Computed values

When Li2FeF4 in P4122 is calculated with r2SCAN, the maximum spin magnetic moment on a single atom is 3.710 μB.

When Li2BaI4 in P-42m is calculated with PET-OMAD-S (machine-learned potential) (remark: without LO-TO splitting), the ω_max(Γ) is 296 cm⁻¹.

We ran PBE+D3(BJ) on HfS3 (hafnium trisulfide) in P21/m ((001) biaxial strain, ε = +4.5%) and found that its a is 5.272 angstrom, its b is 3.733 angstrom, its unit-cell parameter c is 8.645 angstrom, its mass density is 5.407 g/cm³, its nearest-neighbor distance averaged over all atoms is 2.340 angstrom and its shortest center-to-vertex distance in the S coordination polyhedron is 2.082 angstrom. As measured, HfS3 (monoclinic ZrSe3-type, P21/m) has a = 5.114, b = 3.608, c = 8.974 Å (powder XRD, on the paper's own axes). As measured, unstrained HfS3 (P21/m) has a density of 5.7 g/cm³.

We ran revTPSS on Ba2TiPbO6 in Fm-3m (remark: doubtful: it includes the strain energy of another functional's geometry) and found that its ΔH_f is -2.45 eV per atom.

When ordered W0.5Mo0.5S1.5Te0.5 in P3m1 ((0001) biaxial strain, ε = +3%) is calculated with PBE0@PBE (remark: doubtful: the step to a band edge, which was taken from another method's bands, may not hold here), the calculated E_gap is 1.14 eV.

We ran PBE on AuAg2Sn in Fm-3m (remark: doubtful: the cell is unstable against strain in DFT) and found that its elastic stiffness c11 is 73.74 GPa, its elastic stiffness c12 is 88.63 GPa and its elastic stiffness c44 is 31.53 GPa.

When ScSn2NbO6 in P4/mmm is calculated with r2SCAN, the ΔH_f is -2.30 eV per atom.

When ZrCrN2 in P-6 is calculated with SevenNet-l3i5 (machine-learned potential), the ΔH_f is -0.63 eV per atom.